DFT results

Q: What does HSE12s give for orthorhombic InAlPSb [Pmm2] (on the lattice of InGaPSb)?
A: The calculated Eg is 0.93 eV.

Task: estimate the WC result for hexagonal strontia [P6_3/mmc] (remark: doubtful: it includes the strain energy of another functional's geometry).
Answer: energy difference ΔE vs. the rock salt (B1) structure 75.72 meV/atom

Task: estimate the HISS result for monoclinic Cr2Ta2C3 [C2/m] (+3% biaxial strain in the (010) plane).
Answer: density of electronic states g(E) within roughly 0.2 eV on either side of the Fermi level 0.175 states/eV per atom, strain energy 34.70 meV/atom and mean in-plane stress (negative in compression) 16.63 GPa

Task: estimate the PBEsol result for orthorhombic InBPSb [Pmm2].
Answer: density of electronic states g(E) within roughly 0.2 eV on either side of the Fermi level 0.259 states/eV per atom

Q: What does PET-OMAD-S (machine-learned potential) give for stannite CCdTS?
A: The atomic volume is 20.7 Å^3/atom.

Q: What does PBEsol give for indium(III) antimonide (+3.6% uniaxial strain along [110]) (remark: without LO-TO splitting)?
A: The highest Γ-point phonon frequency is 174 cm⁻¹.
In experiments on unstrained InSb (zincblende, F-43m), the highest zone-centre phonon is 179.6 cm⁻¹ (300 K, polarized micro-Raman).

Q: What does PET-MAD-S 1.6 (machine-learned potential) give for In2AlGaTe2Se2 [P1]?
A: The bulk elastic modulus is 21 GPa.

Q: What does HSEsol+SOC give for monoclinic TaNbPt2Pd8 [C2/m] (+3% uniaxial strain along [100])?
A: The calculated Eg is 0.00 eV.